- AgIn [Pm-3m]: PBE+D3 (remark: doubtful: it includes the strain energy of another functional's geometry) E_f 0.03 eV/atom
- Sr2AlNbO6 [P4/mmm], -1% biaxial strain in the (100) plane: PW91 (remark: doubtful) hole effective mass (harmonic mean over directions) 1.242 m_0
- fcc gallium: PBE crystallographic density Dx 6.149 g/cm^3, mean nearest-neighbour distance 2.986 Å, lattice constant a 4.223 Å, avg. NN distance at the Ga site (12 neighbors) 2.986 Å; vs lab value: Ga (complex, Cmce): density 5.91 g/cm³ (298 K)
- HfTa [P-3m1]: rSCAN volume 20.1 Å³/atom
- SnSrZr2O6 [P4/mmm]: PBE (remark: doubtful: it includes the strain energy of another functional's geometry) E_f -2.95 eV/atom
- TaNbC [P3m1]: PET-OMAD-S (machine-learned potential) elastic stiffness coefficient c44 67.51 GPa, Poisson's ratio (Voigt–Reuss–Hill average) 0.310, polycrystalline P-wave velocity 5.351 km s⁻¹, vt (polycrystal) 2.808 km s⁻¹, Debye temperature from elastic constants 390.7 K
- MgTe [F-43m], at 3 GPa: PBE+D3 computed band gap 2.67 eV; vs lab value: MgTe (F-43m) at ambient pressure: band gap 3.6 eV
- LuCo4B [P6/mmm]: PBEsol electronic density of states near the Fermi level (within about 0.4 eV) 1.141 states/eV per atom, spin polarization near the Fermi level -51.41 %, highest spin magnetic moment among all atomic sites 1.545 Bohr magnetons
- NbSbI [P3m1]: PBE+D3(BJ) mean carrier speed at the Fermi energy 3.414 10⁵ m/s
- Ga3AlN3P [Cm]: PET-MAD-S 1.6 (machine-learned potential) volume 13.1 Å³/atom
- SbOF [Pna21]: PBE+D3(BJ) (remark: doubtful) lattice constant a 6.011 Å, c-axis length 4.442 Å
- Cd5S4Se [Cm]: PBEsol E_f -0.61 eV/atom